Calculated properties

cubic In4SbP3 in P-43m, +1.6% biaxial strain parallel to (001) | LDA | cell volume per atom: 27.2 Å³ per atom
monoclinic Nb6As5P in C2, +3% biaxial strain parallel to (001) | PET-OMAD-S (machine-learned potential) | cell volume per atom: 17.7 Å³ per atom
SrSnO3 in P4/mbm, -0.75% biaxial strain in the (001) plane | MACE-MPA-0+D3(BJ) (machine-learned potential) | cell volume per atom: 13.3 Å³ per atom; vs measured: unstrained SrSnO3 (Pnma): volume 13.13 Å³/atom (diffraction)
orthorhombic Cu3GeTe in Pmmm | PBE | cell volume per atom: 19.7 Å³ per atom
trigonal MgZnSe2 in P3m1 | PET-OMat-S (machine-learned potential) | cell volume per atom: 25.3 Å³ per atom
orthorhombic Mn3Fe5 in Cmm2, at 6 GPa | PBEsol | cell volume per atom: 10.5 Å³ per atom
alpha-quartz silicon(IV) oxide in P3221 | PBEsol | cell volume per atom: 12.8 Å³ per atom; vs measured: volume 12.58 Å³/atom (diffraction)
InAlSb2 in P3m1 | PET-OMat-S (machine-learned potential) | cell volume per atom: 33.3 Å³ per atom
hexagonal diamond Si in P63/mmc, -2.25% biaxial strain in the (0001) plane | modified Tersoff (force field) | cell volume per atom: 19.3 Å³ per atom; vs measured: unstrained Si (Fd-3m): volume 20.02 Å³/atom (298 K, diffraction)
orthorhombic HfMoTi2O8 in C222 | PBEsol | cell volume per atom: 12.3 Å³ per atom
W2TiVS8 in Cmm2 | PET-OMAD-S (machine-learned potential) | cell volume per atom: 17.9 Å³ per atom
orthorhombic WMoO5 in Amm2 | vdW-DF-C09 | cell volume per atom: 13.2 Å³ per atom